Calculated properties

| Formula | Symmetry | Case | Method | Remark | Result | observed |
|---|---|---|---|---|---|---|
| Zr3Nb3Pt2 | No. 155 | - | DFT (PBEsol) | - | near-Fermi-level density of states (DOS, window half-width ≈ 0.4 eV) 0.796 states/eV per atom | - |
| AgCuAl2Te4(100) surface | No. 121 | 6.1 Å film | r2SCAN meta-GGA | - | ionization potential (IP) 5.26 eV | - |
| YTi2Rh2 | I4/mmm | neutral Rh vacancy, 25-atom cell, from the pure elements | GAM | doubtful: it includes the strain energy of another functional's geometry | E_f 2.48 eV | - |
| Sn5Ge4Si3 | No. 6 | neutral Ge vacancy (next to 2 Si and 2 Sn), 24-atom cell, from the pure elements | PET-OMat-S (machine-learned potential) | - | E_f 1.30 eV | - |
| SrNi2Si2N | No. 139 | neutral Si-on-Ni antisite defect, 30-atom cell | DFT (PBEsol) | - | near-Fermi-level density of states (DOS, window half-width ≈ 0.4 eV) 0.340 states/eV per atom | - |
| SrWO4 | Cmc21 | (110) surface, 3.7 Å film | HSE06 hybrid DFT | - | theoretical bandgap 6.25 eV | - |
| MgAuSb | - | (110) film, about 11 Å thick (on the ordered crystal's own axes), with Sn for the outermost Mg | TASK | doubtful | near-Fermi-level density of states (DOS, window half-width ≈ 0.2 eV) 0.220 states/eV per atom | - |
| Zn3Al2Te6 | No. 146 | - | DFT-LDA | - | theoretical width of the largest electronic gap close to EF 1.367 eV; theoretical highest occupied to lowest unoccupied eigenvalue gap 1.367 eV | - |
| CaCuAs | No. 187 | - | DFT (PBEsol) | - | θD^el 357.6 K | - |
| ScPdCu | No. 63 | - | BEEF-vdW | - | near-Fermi-level density of states (DOS, window half-width ≈ 0.4 eV) 0.653 states/eV per atom | - |
| Zr2TiS6 | No. 164 | neutral Zr-on-Ti antisite defect, 36-atom cell, from the pure elements | rVV10 | - | E_f -0.97 eV | - |
| CaMgAg2Au3 | No. 5 | - | r2SCAN meta-GGA | - | mean separation ⟨d⟩ between silver and its 10 closest neighbors 2.902 Å; mean separation ⟨d⟩ between gold and its 10 closest neighbors 2.939 Å | - |
| LaIrAl2(001) surface | No. 63 | 3.7 Å film | vdW-DF-C09 | - | near-Fermi-level density of states (DOS, window half-width ≈ 0.2 eV) 0.968 states/eV per atom | - |
| HfSn4S6Se4 | No. 156 | neutral Se vacancy (site 3 of 4), 45-atom cell | optB88-vdW | - | theoretical width of the largest electronic gap close to EF 0.486 eV; theoretical highest occupied to lowest unoccupied eigenvalue gap 0.486 eV | - |
| HfNbN2 | P-6m2 | B substituting for N (next to 3 Hf and 3 Nb), 1 in 24 | PET-MAD-S 1.6 (machine-learned potential) | - | substitution energy E_sub 2.22 eV | - |
| Rh2PtIn | No. 139 | Zn substitutional on In, 1 in 8 | r2SCAN+rVV10+SOC | doubtful: it includes the strain energy of another functional's geometry | substitution energy E_sub 0.28 eV | - |
| CaMg2P2O8 | No. 147 | - | r2SCAN meta-GGA | doubtful | mh* (harmonic average over directions) 4.108 m_0 | - |
| ScAgCuIn | No. 216 | - | DFT (PBEsol) | without LO-TO splitting | maximum zone-center phonon frequency (no LO-TO splitting) 215 1/cm | - |
| Ge6SiC(010) surface | No. 8 | 3.8 Å film | HSE06 hybrid DFT | - | theoretical bandgap 1.09 eV | - |
| La3Pd6Zn2Al | No. 164 | - | PET-OMAD-S (machine-learned potential) | - | lowest optical-branch frequency at the BZ center (negative for an imaginary mode) 31.09 1/cm | - |
| YNb2Ru3 | P4/mmm | (110) surface, 6.7 Å film | DFT (PBEsol) | - | near-Fermi-level density of states (DOS, window half-width ≈ 0.2 eV) 0.869 states/eV per atom | - |
| vacancy-ordered double perovskite Cs2TeCl6 | - | - | DFT (PBEsol) | - | V/N 31.0 Å^3/atom | volume 31.69 Å³/atom (diffraction) |
| Nb3HfO8 | No. 47 | - | TPSS | - | near-Fermi-level density of states (DOS, window half-width ≈ 0.4 eV) 0.444 states/eV per atom | - |
| LaYO3 | P-6m2 | - | DFT (PBEsol) | - | V/N 20.2 Å^3/atom | - |